{"compound": "TiNbVN3 (titanium niobium vanadium nitride)", "space_group": "P3m1", "method": "PW91", "electronic DOS in a window of about ±0.2 eV centered on the Fermi energy [states/eV per atom]": 0.446}
{"compound": "PbGe (lead germanide)", "space_group": "F-43m", "method": "WC", "electronic DOS in a window of about ±0.2 eV centered on the Fermi energy [states/eV per atom]": 0.208, "Fermi-surface average of vF [10⁵ m/s]": 8.098}
{"compound": "face-centered cubic Mg", "method": "AM05", "electronic DOS in a window of about ±0.2 eV centered on the Fermi energy [states/eV per atom]": 0.463, "Fermi-surface average of vF [10⁵ m/s]": 11.37}
{"compound": "SnPt2Se6", "space_group": "P-3m1", "system": "+3% uniaxial strain along [0001]", "method": "PBE+D3(BJ)", "electronic DOS in a window of about ±0.2 eV centered on the Fermi energy [states/eV per atom]": 0.148, "E(ε) − E(0) [meV/atom]": 1.562, "uniaxial normal stress (compression negative) [GPa]": 0.769}
{"compound": "SnGe", "space_group": "Imm2", "system": "+2% biaxial strain in the (010) plane", "method": "r2SCAN meta-GGA", "remark": "doubtful", "electronic DOS in a window of about ±0.2 eV centered on the Fermi energy [states/eV per atom]": 0.092}
{"compound": "TaNb3As2P2", "space_group": "Pmm2", "system": "under uniaxial strain of +2.4% in the [001] direction", "method": "AM05", "electronic DOS in a window of about ±0.2 eV centered on the Fermi energy [states/eV per atom]": 0.178, "E(ε) − E(0) [meV/atom]": 5.423, "uniaxial normal stress (compression negative) [GPa]": 4.367}
{"compound": "TaC (tantalum carbide)", "space_group": "P-6m2", "system": "at the lattice parameters of MoC", "method": "DFT (PBE)", "electronic DOS in a window of about ±0.2 eV centered on the Fermi energy [states/eV per atom]": 0.698, "Fermi-surface average of vF [10⁵ m/s]": 4.220, "Hill shear modulus [GPa]": 182.1, "Young's modulus (Voigt–Reuss–Hill average) [GPa]": 478.6, "elastic stiffness c11 [GPa]": 710.9, "elastic stiffness c12 [GPa]": 297.8, "expt.": "unstrained TaC (Fm-3m): shear modulus = 216 GPa (room-temperature experiment of Brown et al. 1966), Young's modulus = 560 GPa"}
{"compound": "Mo-Cu compound MoCu", "space_group": "P4/mmm", "method": "DFT-LDA", "electronic DOS in a window of about ±0.2 eV centered on the Fermi energy [states/eV per atom]": 0.655, "Fermi-surface average of vF [10⁵ m/s]": 5.837}
{"compound": "NbC (niobium carbide)", "space_group": "F-43m", "system": "pressure: 10 GPa", "method": "WC", "electronic DOS in a window of about ±0.2 eV centered on the Fermi energy [states/eV per atom]": 0.469, "Fermi-surface average of vF [10⁵ m/s]": 5.628}
{"compound": "MoTaNbC3 (molybdenum tantalum niobium carbide)", "space_group": "P3m1", "method": "vdW-DF", "electronic DOS in a window of about ±0.2 eV centered on the Fermi energy [states/eV per atom]": 0.485}
{"compound": "Ge2SbAuTe5", "space_group": "P3m1", "method": "r2SCAN meta-GGA", "electronic DOS in a window of about ±0.2 eV centered on the Fermi energy [states/eV per atom]": 0.529}
{"compound": "NbS2 (niobium sulfide)", "system": "isolated sheet, biaxial strain ε∥ = +1.5%", "method": "GFN1-xTB (tight binding)", "electronic DOS in a window of about ±0.2 eV centered on the Fermi energy [states/eV per atom]": 1.520, "E(ε) − E(0) [meV/atom]": 3.978, "average in-plane stress σ2D (+ tensile, − compressive) [N/m]": 1.202}
{"compound": "Cd2AsI", "space_group": "P-6m2", "system": "pressure: 1 GPa", "method": "LAK", "electronic DOS in a window of about ±0.2 eV centered on the Fermi energy [states/eV per atom]": 0.168, "Fermi-surface average of vF [10⁵ m/s]": 4.566}
{"compound": "HfCo2PdSi4 (hafnium cobalt palladium silicide)", "space_group": "Pm", "method": "r2SCAN meta-GGA", "electronic DOS in a window of about ±0.2 eV centered on the Fermi energy [states/eV per atom]": 0.409}
{"compound": "Au3Si (gold silicide)", "space_group": "Fm-3m", "method": "TPSS", "electronic DOS in a window of about ±0.2 eV centered on the Fermi energy [states/eV per atom]": 0.182, "Fermi-surface average of vF [10⁵ m/s]": 11.63}
{"compound": "YReOs2Si2 (yttrium rhenium osmium silicide)", "space_group": "Cmmm", "method": "DFT-LDA", "remark": "doubtful", "electronic DOS in a window of about ±0.2 eV centered on the Fermi energy [states/eV per atom]": 0.728}
{"compound": "B2 MnPd", "space_group": "Pm-3m", "method": "optB88-vdW", "remark": "not the ground state", "electronic DOS in a window of about ±0.2 eV centered on the Fermi energy [states/eV per atom]": 0.560, "spin polarisation in the vicinity of the Fermi level [%]": -53.55, "largest single-site spin moment (m_max) [Bohr magnetons]": 3.938, "expt.": "MnPd (P4/mmm): ordered moment = 4.4 μB (for Mn, neutron diffraction)"}
{"compound": "ZrW2MoN4 (zirconium tungsten molybdenum nitride)", "space_group": "P3m1", "method": "WC", "electronic DOS in a window of about ±0.2 eV centered on the Fermi energy [states/eV per atom]": 0.372}
{"compound": "Ni-Ga-Sn compound Ni6GaSn", "space_group": "P-6m2", "system": "under biaxial strain of +3.6% in the (0001) plane", "method": "DFT (PBE)", "remark": "doubtful", "electronic DOS in a window of about ±0.2 eV centered on the Fermi energy [states/eV per atom]": 0.780}
{"compound": "Fe-Co-Pt compound Fe3Co4Pt", "space_group": "Cmmm", "system": "under uniaxial strain of +1.2% in the [001] direction", "method": "DFT (PBEsol)", "electronic DOS in a window of about ±0.2 eV centered on the Fermi energy [states/eV per atom]": 0.645, "spin polarisation in the vicinity of the Fermi level [%]": -47.44, "largest single-site spin moment (m_max) [Bohr magnetons]": 2.753, "E(ε) − E(0) [meV/atom]": 0.547, "uniaxial normal stress (compression negative) [GPa]": 1.637}
{"compound": "Zr2TiSe6 (zirconium titanium selenide)", "space_group": "P-3m1", "method": "DFT (PBE)", "electronic DOS in a window of about ±0.2 eV centered on the Fermi energy [states/eV per atom]": 0.469}
{"compound": "Pd3Sn2Sb2 (palladium tin antimonide)", "space_group": "Cm", "method": "AM05", "electronic DOS in a window of about ±0.2 eV centered on the Fermi energy [states/eV per atom]": 0.359}
{"compound": "La-Pt compound LaPt", "space_group": "Cmcm", "method": "SCAN", "electronic DOS in a window of about ±0.2 eV centered on the Fermi energy [states/eV per atom]": 0.721, "Fermi-surface average of vF [10⁵ m/s]": 5.639}
{"compound": "TaNbSe3 (tantalum niobium selenide)", "space_group": "P2_1/m", "system": "under uniaxial strain of +3% in the [010] direction", "method": "rSCAN", "electronic DOS in a window of about ±0.2 eV centered on the Fermi energy [states/eV per atom]": 0.382}